Simulation summary

[PBE] SnSi5 in I-4m2: bulk elastic modulus = 76 GPa
[PBE] trigonal HgZnS2 in #156: bulk elastic modulus = 57 GPa
[PBE] rhombohedral Al4Sb3As in #160: bulk elastic modulus = 52 GPa
[PET-OMAD-S (machine-learned potential)] rhombohedral Ca2N (dicalcium nitride) in #166: bulk elastic modulus = 19 GPa; vs experiment: bulk modulus = 48.9 GPa (powder, synchrotron XRD in a diamond anvil cell without pressure medium)
[PET-OMat-S (machine-learned potential)] rhombohedral CdInAlO4 in #160: bulk elastic modulus = 145 GPa
[PBEsol] hexagonal SrAuSb in #194: bulk elastic modulus = 55 GPa
[PBEsol] A15 V3Au in #223: bulk elastic modulus = 211 GPa
[PET-OMAD-S (machine-learned potential)] hexagonal WSi in #187: bulk elastic modulus = 222 GPa
[r²SCAN] fcc zirconium: bulk elastic modulus = 89 GPa; vs experiment: Zr (alpha (hcp), P63/mmc): bulk modulus = 93.55 GPa (hydrostatic synchrotron XRD in diamond anvil cell)
[PET-OMat-S (machine-learned potential)] NbMo3 in P4/mmm: bulk elastic modulus = 231 GPa
[PBEsol] monoclinic BaMg2Sb2 in #12: bulk elastic modulus = 40 GPa
[r²SCAN] orthorhombic RuW2MoC4 in #25: bulk elastic modulus = 380 GPa